Calculations on tetragonal IrNiMn4As (space group P4/mmm) (double counting: fixed, kelvin: 600) with r²SCAN+DMFT at 600 K with a fixed double counting yield a magnetic-ion contribution to the states at the poorer edge of the DMFT gap (0 if there is no gap or a wide band sets it) of 0.00 %.
Calculations on orthorhombic dichromium pentoxide (space group Pmmn) with r²SCAN+U yield a density of 3.30 g/cm^3 and an energy relative to competing phases of 78 meV per atom.
With r2SCAN, we obtain for monoclinic ZrPtAg2O5 (space group C2/m) an atomic volume of 13 Å³/atom.
Calculations on orthorhombic TcTi2O6 (130) (space group Pnnm) with r2SCAN yield an ionisation energy of 6.0 eV.
With PBEsol, we obtain for cubic CoRe3 (space group Pm-3n) a net magnetic moment μ of 0.0 μB/atom.
With r2SCAN, we obtain for monoclinic Cu7O3 (space group P2/m) a largest local moment of 0.58 Bohr magnetons, a μ_0M_s of 0.00 T, an abs((N_↑ − N_↓)/(N_↑ + N_↓)) at EF of 0.00 % and an energy of the lowest non-ferromagnetic order relative to the ferromagnetic state of -39 meV per magnetic atom.
With r²SCAN+rVV10, we obtain for Li5InTe4 (space group P-42m) a shear modulus G of 15 GPa and a tensile modulus of 38 GPa.
Calculations on monoclinic Co3SrO6 (space group C2) with r²SCAN+U yield an atomic volume of 12 Å³/atom.
Calculations on rhombohedral YInB2O6 (space group R-3) with r2SCAN yield a computed direct band gap of 5.16 eV.
Calculations on cubic Be16PtIr4Ge3 (space group P-43m) with r2SCAN yield a density of 9.38 g/cm^3, an energy relative to competing phases of 142 meV per atom, a cohesive energy Ec of 4.77 eV per atom and a total DOS at the Fermi energy of 0.14 per eV per atom.
With r2SCAN, we obtain for tetragonal Sn4Fe3V3 (space group P4/mmm) an E_f of 0.2 eV per atom.
With r2SCAN, we obtain for Sc2Re (space group Pm) an E_f of -0.1 eV per atom.
Calculations on Sr2AgF7 (space group C2/c) with r2SCAN yield a density of 4.81 g/cm^3, an energy relative to competing phases of 21 meV per atom and a cohesive energy Ec of 4.28 eV per atom.
With r²SCAN+U+rVV10, we obtain for Ni4Al2O7 (space group P-3m1) a net magnetic moment μ of 0.0 μB/atom.
With r2SCAN, we obtain for monoclinic ZnMg2Cu2O5 (space group C2/m) a shear modulus G of 76 GPa and a tensile modulus of 196 GPa.
With r2SCAN, we obtain for triclinic Zn5O4 (space group P1) a density of 5.84 g/cm^3, an energy relative to competing phases of 47 meV per atom, a cohesive energy Ec of 3.49 eV per atom and a total DOS at the Fermi energy of 0.04 per eV per atom.
With r²SCAN+rVV10, we obtain for orthorhombic Sr3GeBr2 (space group Immm) a density of 4.12 g/cm^3, an energy relative to competing phases of -11 meV per atom and a cohesive energy Ec of 3.70 eV per atom.
Experiment gives LaTaON2 (alloy, Imma) a band gap of 2.0 eV (optical measurement). Calculations on orthorhombic lanthanum tantalum oxynitride (space group Imma) with HSE06 yield a computed direct band gap of 1.48 eV.
With r2SCAN, we obtain for trigonal AlGaCr2V2 (01-11) (space group P3m1) a specific surface energy of 2.2 J m⁻².
With r2SCAN, we obtain for trigonal Mn2LiF9 (space group P321) an energy required to liberate one F2 molecule of 3.22 eV per molecule and a first-stage gravimetric F2 release capacity of 9.9 %.
With r²SCAN0, we obtain for triclinic Ti3Li2NaH3F18 (space group P1) an E_f of -3.2 eV per atom.
Calculations on monoclinic NbNi3O6 (space group C2) with r²SCAN+U yield a largest local moment of 1.68 Bohr magnetons, a μ_0M_s of 0.00 T and an energy of the lowest non-ferromagnetic order relative to the ferromagnetic state of -44 meV per magnetic atom.
With r2SCAN, we obtain for tetragonal CuSrSb2O5 (space group P4/mbm) an E_f of -1.5 eV per atom.
Calculations on monoclinic AuBiSe2 (31-1) (space group C2/m) with r²SCAN+rVV10 yield a specific surface energy of 0.3 J m⁻².
Calculations on monoclinic InPt2Cs (space group C2/c) with r2SCAN yield a density of 10.28 g/cm^3, an energy relative to competing phases of 304 meV per atom, a cohesive energy Ec of 3.72 eV per atom and a total DOS at the Fermi energy of 0.34 per eV per atom.
Calculations on Fe2AlC (space group P63/mmc) with r2SCAN yield a largest local moment of 1.61 Bohr magnetons, a μ_0M_s of 0.00 T, an abs((N_↑ − N_↓)/(N_↑ + N_↓)) at EF of 0.00 % and an energy of the lowest non-ferromagnetic order relative to the ferromagnetic state of -58 meV per magnetic atom.
With HSEsol, we obtain for rhombohedral MoInO3 (space group R3c) a computed direct band gap of 1.73 eV, a density of 7.21 g/cm^3 and an energy relative to competing phases of 153 meV per atom.
Calculations on tetragonal Zr5BN4 (space group I4/m) with r2SCAN yield a shear modulus G of 164 GPa and a tensile modulus of 401 GPa.
With r²SCAN+U, we obtain for triclinic NiLu2O4 (space group P-1) a density of 9.59 g/cm^3 and an energy relative to competing phases of 89 meV per atom.
As measured, CaF2 (Fm-3m) has a Young's modulus of 96 GPa. As measured, CaF2 (phase not stated) has a shear modulus of 43.9 GPa (polycrystal, 195 K, Hill average computed from single-crystal elastic constants). With r2SCAN, we obtain for CaF2 (space group I41/amd) a shear modulus G of 11 GPa and a tensile modulus of 31 GPa.
Calculations on rhombohedral TiPb3O4 (space group R3m) with r²SCAN+U+rVV10 yield a net magnetic moment μ of 0.0 μB/atom.
Calculations on triclinic Tm3B49C7 (001) (space group P1) with r2SCAN (remark: may be polar) yield a specific surface energy of 3.0 J m⁻².